tetragonal Hf2Ir2Co2InPb in P-4m2, No. 115 / TPSS / magnetic moment per atom: 0.38 μB/atom
monoclinic Ca2ZnSb2 in C2/m, No. 12 / DFT-HSE06 / theoretical lowest direct bandgap: 0.294 eV
tetragonal CdPb4Te5 in I4/mmm, No. 139 / HSEsol / theoretical lowest direct bandgap: 1.277 eV / directional harmonic mean hole mass ⟨1/mh*⟩⁻¹: 0.157 m_e
trigonal LaYCu2O4 in P-3m1, No. 164 / GAM / elastic modulus C33: 214.6 GPa / elastic modulus C44: 14.59 GPa / Poisson's ratio νH in the Hill approximation: 0.358 / vL (polycrystal): 5.299 km/s / shear sound speed (polycrystalline): 2.491 km/s / θD from the mean sound velocity: 321.8 K
AuPbSeF in P4/nmm, on the lattice of AgPbSeF / DFT-PBEsol / θD from the mean sound velocity: 181.2 K
monoclinic C7H5P in Pc, No. 7, at 1.5 GPa / HSE06+D3 / theoretical lowest direct bandgap: 3.880 eV
tetragonal ordered Mg0.5Hg0.5GeP2 in I-4, No. 82 / DFT (LDA) (remark: doubtful: it includes the strain energy of another functional's geometry) / formation energy from the elements: -0.16 eV/atom
orthorhombic Ta2FeCo2 in Immm, No. 71 / EAM (force field) (remark: doubtful: it relaxed to a cell whose proportions differ from the given one's by over 8%) / bulk modulus B0: 232 GPa
orthorhombic SO2 (sulfur dioxide) in Aea2, No. 41, -2% uniaxial strain along [010] / evGW0@r²SCAN / theoretical lowest direct bandgap: 8.155 eV
double perovskite barium iron molybdate / DFT-r2SCAN / volume: 13.1 Å³ per atom; vs lab value: volume 13.13 Å³/atom (diffraction)
CuAu5In2 in Pmm2, +1% biaxial strain in the (010) plane / DFT-PBEsol / E(ε) − E(0): 1.243 meV/atom / direction-averaged in-plane stress σip (positive for tension): 0.864 GPa
orthorhombic Ca2ZnAsSb in Cmc21, No. 36 / DFT-r2SCAN / volume: 25.7 Å³ per atom